DFT results

Compound  Symmetry  Case  Method  Remark  Result  experiment
CH6BF4N3  R3m  at a pressure of 1 GPa  HSE06+D3  doubtful: the pseudopotential, basis or grid may have caused an error  a 7.326 Å; cell parameter along the c axis 8.211 Å; ρ 1.917 g/cm³; relative volume change -5.265 %  CH6BF4N3 (R3m) at ambient pressure: a = 7.452, c = 9.105 Å (diffraction)
KAsHf2O6  Amm2  at 3 GPa  r²SCAN  -  a 8.092 Å; unit-cell parameter b 5.662 Å; cell parameter along the c axis 5.889 Å; ρ 6.979 g/cm³; average nearest-neighbor distance ⟨d_NN⟩ 2.035 Å; minimum first-shell coordination distance d_min of O 1.766 Å  -